First-principles data

Crystal  Symmetry  Case  observed  Theory  Remark  Result
AlCo2Ta2Ge(111)  #115  -  -  r2SCAN  -  work function 4.18 eV
V3Sr3Ba2O13  #176  -  -  r²SCAN+U  -  heat of formation -2.97 eV atom⁻¹
Sn4Sb2Te  #166  -  -  r²SCAN+rVV10  -  average volume per atom 29.8 Å³ per atom
HfNiO3  #161  -  -  PBEsol  -  mass per unit volume 8.66 g/cm^3; decomposition energy (negative if stable) 167 meV per atom
Ir2Si  #225  -  -  r2SCAN  -  average volume per atom 14.7 Å³ per atom
Zn3Cu18Pt10Ca  #123  -  -  r2SCAN  -  shear modulus 52 GPa; E 143 GPa
AlPmO3  #140  H(i) center  -  r2SCAN  4f moments left out  H–host binding energy for a single guest atom -3.52 eV; relaxation volume of one H interstitial 5.1 Å^3; difference in total cell magnetic moment (with minus without one interstitial H atom) 1 μ_B
CsPrMgTe3  Cmcm  -  -  HSE06  4f levels left out  calculated smallest valence-to-conduction band separation at the same k-point 2.41 eV
AlGaHf2(001)  #38  -  -  r2SCAN  -  surface energy 1.76 J/m²
GeAs  C2/m  -  -  r²SCANh  -  heat of formation -0.05 eV atom⁻¹
SnGe4  I41/a  (121) surface  -  r²SCAN+rVV10  -  work function 4.86 eV
Mo3Li2Te4  #2  treated as non-magnetic  -  r²SCAN+rVV10  -  average volume per atom 22.3 Å³ per atom
MnO2  Pnnm  -  MnO2 (P42/mnm): volume = 9.30 Å³/atom (diffraction)  r²SCAN+U  -  average volume per atom 10.2 Å³ per atom
Sn9Sb6OSe2  #157  -  -  r2SCAN  -  heat of formation -0.14 eV atom⁻¹
MgLi2GeSe4  #4  -  -  r²SCAN+rVV10  -  net spin moment 0.00 Bohr magnetons per atom
V2O5  P4/n  neutral O vacancy, O-rich  -  r²SCAN+U  -  formation enthalpy 2.08 eV
SnMgO3  #14  -  -  DD-RSH-CAM with spin-orbit coupling  -  calculated excess of the smallest direct bandgap over the fundamental bandgap at the DD-RSH-CAM level 0.14 eV
SnMn2O6(310)  #60  -  -  r2SCAN  -  surface energy 1.29 J/m²
Bi2GeO5  #36  element: O, temperature: 1200, vacancies: 2  -  PET-MAD corrected by r²SCAN, by classical dynamics  -  log₁₀ D*(O) (value or upper bound, 1200 K, 2% O vacancies, MD with a DFT-corrected MLIP) -7.02 cm²/s; log₁₀ σ_O (ionic, 1200 K, 2% of O sites vacant, value or upper limit) -1.46 log₁₀ of S/cm; activation energy for O diffusion with 2% O vacancies from MD with a DFT-corrected potential 0.83 eV
ZnK2Te2(010)  #72  -  -  RPBE  relaxed again to a volume 13% larger than its try's  RPBE adsorption energy of H 1.63 eV
Ta2SbO6F3  I222  -  -  PBEsol  -  calculated E_gap 3.30 eV
WNbO4  #60  -  -  r²SCANh  -  heat of formation -2.37 eV atom⁻¹
Ba2Ta15O32  R-3  -  -  r2SCAN  -  net spin moment 0.00 Bohr magnetons per atom
GaAc2N3(010)  #15  -  -  r2SCAN  -  ionisation energy 1.95 eV